First-principles data

Within HSEsol, BiBa6B3S12 [No. 14] is found to have a volume per atom of 24.8 Å³ per atom. Experiment gives it a volume of 25.68 Å³/atom (293 K, diffraction).

Within MACE-MPA-0 (a learned potential that was trained on PBE), at its own relaxed structure and not DFT's, cubic InP [No. 216] is found to have a volume per atom of 26.7 Å³ per atom. Experiment gives it a volume of 25.41 Å³/atom (diffraction).